DFT results

When Mg1 S3 Se2 Zn4 [R3m, No. 160] is calculated with DFT-PBE, the a is 3.967 Å, the c lattice constant is 48.66 Å, the mass per unit volume is 4.055 g/cm³, the mean NN distance is 2.405 Å, the minimum distance from S to its nearest neighbors is 2.354 Å and the maximum first-shell bond length around sulfur is 2.471 Å.
We ran DFT-PBEsol on Ag1 F4 Sc1 [P4/mmm, No. 123] and found that its a is 3.942 Å, its c lattice constant is 6.518 Å, its mass per unit volume is 3.751 g/cm³, its mean NN distance is 2.161 Å, its minimum distance from F to its nearest neighbors is 1.971 Å and its maximum first-shell bond length around fluorine is 1.997 Å.
When Al7 As2 P3 Sb2 [R3m, No. 160] (-4.5% equibiaxial strain in (0001)) is calculated with DFT-r2SCAN, the a is 3.867 Å, the c lattice constant is 71.42 Å, the mass per unit volume is 3.637 g/cm³, the mean NN distance is 2.397 Å, the minimum distance from P to its nearest neighbors is 2.352 Å and the maximum first-shell bond length around phosphorus is 2.369 Å.
Experiment gives unstrained Na2SrV4O12 (P4/nbm) a = 10.634, c = 4.962 Å (diffraction). When Na2SrV4O12 [P4/nbm] (+3% uniaxial strain along [110]) is calculated with DFT-PBEsol, the a is 10.67 Å, the c lattice constant is 4.947 Å, the mass per unit volume is 3.126 g/cm³, the mean NN distance is 1.811 Å, the minimum distance from V to its nearest neighbors is 1.650 Å and the maximum first-shell bond length around vanadium is 1.803 Å.